Computed values

compound & space group & functional & longitudinal speed of sound [km/s] & transverse speed of sound [km/s] & Debye temperature [K] & observed \\
\hline
Eu & Im-3m, no. 229 & GGA-PBEsol & 2.09 & 1.20 & 110 & Eu (bcc, Im-3m): Debye temperature 127 K (0 K) \\
YB6 & Pm-3m & MS2 & 8.83 & 4.72 & 662 & Debye temperature 706 K (CaB6-type cubic, single crystal, calorimetric, low-temperature specific heat) \\
C40 VSi$_2$ & P6$_4$22, no. 181 & r2SCAN meta-GGA & 9.24 & 5.86 & 826 & longitudinal speed of sound 8.757 km/s (ultrasonic), transverse speed of sound 5.535 km/s (ultrasonic), Debye temperature 665 K (calorimetric, low-temperature specific heat) \\
stibnite Sb$_2$S$_3$ & - & optB86b-vdW & 3.41 & 1.93 & 213 & Debye temperature 310 K (orthorhombic) \\
MgCaSi & Pnma, no. 62 & GGA-PBE & 6.83 & 4.24 & 489 & - \\
ZnTe & - & SCAN & 3.83 & 2.11 & 228 & longitudinal speed of sound 3.8 km/s (298 K), Debye temperature 223 K \\
Ga$_4$Mn & Im-3m, no. 229 & GGA-PBE & 5.26 & 3.18 & 403 & Debye temperature 389 K (cubic PtHg4 type, calorimetric, relaxation calorimetry) \\
rock-salt AgCl & - & r²SCAN+rVV10 & 3.42 & 1.22 & 143 & longitudinal speed of sound 3.132 km/s (rock salt, 293 K, Hill average of single-crystal constants, ultrasonic pulse), transverse speed of sound 1.194 km/s (rock salt, 293 K, Hill average of single-crystal constants, ultrasonic pulse), Debye temperature 180 K \\
fcc Cs & - & rev-vdW-DF2 & 1.25 & 0.604 & 40.5 & Cs (Im-3m): Debye temperature 40 K (low temperature); Cs (bcc, Im-3m): longitudinal speed of sound 1090 m/s (293 K), transverse speed of sound 590 m/s \\
La3Te4 & I-43d & revTPSS & 3.65 & 2.01 & 210 & Debye temperature 205 K (calorimetric, low-temperature heat capacity) \\
Ti$_2$CS MAX phase & - & vdW-DF3-opt2 & 8.93 & 5.45 & 774 & longitudinal speed of sound 8200 m/s (polycrystal), transverse speed of sound 5.2 km/s (hexagonal 211 MAX phase, ceramic, 300 K, ultrasonic echo-pulse), Debye temperature 765 K (hexagonal 211 MAX phase, ceramic, calorimetric, specific heat) \\
filled skutterudite Os$_4$LaSb$_{12}$ & - & rVV10 & 4.18 & 2.35 & 262 & Debye temperature 270 K (single crystal, calorimetric, relaxation calorimetry) \\
B1 LaN & - & GGA-PBEsol & 5.62 & 3.14 & 397 & Debye temperature 300 K (calorimetric) \\
InSb & - & optB88-vdW & 3.40 & 1.86 & 185 & longitudinal speed of sound 3.66 km/s (298 K), transverse speed of sound 1.91 km/s (293 K), Debye temperature 200 K (zincblende, from elastic constants) \\
1T-NiTe$_2$ & - & vdW-DF3-opt2 & 3.61 & 1.96 & 225 & - \\
Al$_5$Er$_3$O$_{12}$ garnet & - & rev-vdW-DF2 & 7.17 & 4.13 & 619 & Debye temperature 630 K \\
B4C & Cm & rVV10 & 14.2 & 8.99 & 1513 & B4C (R-3m): longitudinal speed of sound 14.3 km/s, transverse speed of sound 8.78 km/s (ceramic, 298 K, hot-pressed, 97% purity, about 99% dense, unstressed, ultrasonic pulse-echo); B4C (rhombohedral, R-3m): Debye temperature 1300 K \\
GdAgGe & P-62m & r²SCAN+D4 & 4.27 & 2.46 & 295 & - \\
chalcopyrite InCuS$_2$ & - & SCAN & 4.84 & 2.43 & 290 & Debye temperature 273 K (calorimetric, low-temperature heat capacity) \\
Ir3Ge7-type Mo$_3$Sb$_7$ & - & MS2 & 4.81 & 2.62 & 310 & Debye temperature 283 K (polycrystal, calorimetric, relaxation calorimetry) \\
Tl2Ba2CaCu2O8 & I4/mmm & vdW-DF3-opt2 & 4.63 & 2.56 & 345 & Debye temperature 254 K (Tl-2212, polycrystal, calorimetric, low-temperature limit, low-temperature specific heat) \\
Ti$_2$GeC MAX phase & P6$_3$/mmc, no. 194 & GGA-PBEsol & 7.49 & 4.48 & 627 & Debye temperature 728 K (211 MAX phase, from elastic constants) \\
NiYSi$_3$ & Cmmm, no. 65 & r2SCAN meta-GGA & 7.35 & 4.45 & 577 & Debye temperature 466 K (orthorhombic Cmmm, single crystal, calorimetric, thermal relaxation calorimetry) \\
FeCuS$_2$ & I-42d, no. 122 & revPBE & 4.94 & 2.39 & 301 & longitudinal speed of sound 4.72 km/s (tetragonal chalcopyrite, ceramic, 300 K, ultrasonic 5 MHz transducer), transverse speed of sound 2.536 km/s (tetragonal chalcopyrite, ceramic, 300 K, ultrasonic 5 MHz transducer), Debye temperature 294 K (chalcopyrite) \\